First-principles data

C2H2N6O4 in P21/c, monoclinic
functional: r²SCAN+D3(BJ)
unit-cell edge length a: 8.921 Å
lattice parameter b: 7.703 Å
unit-cell parameter c: 9.952 Å
crystal density: 1.905 g/cm3
average distance from each atom to its closest neighbor: 1.221 Å
cell angle beta (conventional cell): 117.4 deg
expt.: a = 9.213, b = 7.761, c = 10.18 Å (single crystal, 293 K, single-crystal X-ray diffraction, on the paper's own axes)

GeSn2Zn3O6 in P4mm, tetragonal, under 1 GPa
functional: r²SCAN+rVV10
unit-cell edge length a: 3.800 Å
unit-cell parameter c: 11.80 Å
crystal density: 5.869 g/cm3
average distance from each atom to its closest neighbor: 2.036 Å
minimum first-shell coordination distance d_min of Ge: 2.106 Å
d_max from Ge to its first coordination shell: 2.106 Å

FeCo2Ge4 in C2/m, monoclinic
functional: GGA-PBEsol
unit-cell edge length a: 12.11 Å
lattice parameter b: 3.001 Å
unit-cell parameter c: 6.013 Å
crystal density: 7.761 g/cm3
average distance from each atom to its closest neighbor: 2.284 Å
cell angle beta (conventional cell): 114.7 deg

MnFe4Co4Ni in P4mm, tetragonal
functional: GGA-PBEsol
unit-cell edge length a: 2.450 Å
unit-cell parameter c: 17.54 Å
crystal density: 9.033 g/cm3
average distance from each atom to its closest neighbor: 2.435 Å

TaNbRuCo3 in R3m, rhombohedral, +1.6% biaxial strain parallel to (11-20)
functional: GGA-PBEsol
unit-cell edge length a: 4.781 Å
unit-cell parameter c: 12.17 Å
crystal density: 11.58 g/cm3
average distance from each atom to its closest neighbor: 2.503 Å
minimum first-shell coordination distance d_min of Nb: 2.772 Å
d_max from Nb to its first coordination shell: 2.991 Å

GeSbTe3 in R3m, rhombohedral, +1.5% biaxial strain parallel to (0001)
functional: r²SCAN+rVV10
unit-cell edge length a: 4.158 Å
unit-cell parameter c: 30.81 Å
crystal density: 6.231 g/cm3
average distance from each atom to its closest neighbor: 2.943 Å
minimum first-shell coordination distance d_min of Ge: 2.816 Å
d_max from Ge to its first coordination shell: 3.135 Å

Ru2CoAgAl6 in Amm2, orthorhombic, under 15 GPa
functional: r²SCAN
unit-cell edge length a: 4.283 Å
lattice parameter b: 4.286 Å
unit-cell parameter c: 13.86 Å
crystal density: 6.928 g/cm3
average distance from each atom to its closest neighbor: 2.487 Å
minimum first-shell coordination distance d_min of Ag: 2.514 Å

Cs2NaZnF6 in Fm-3m, +0.5% biaxial strain in the (111) plane
functional: r²SCAN
unit-cell edge length a: 8.719 Å
crystal density: 4.692 g/cm3
average distance from each atom to its closest neighbor: 2.232 Å
minimum first-shell coordination distance d_min of F: 1.968 Å
d_max from F to its first coordination shell: 1.968 Å
ε_⊥ (normal to the (111) plane): -0.355 %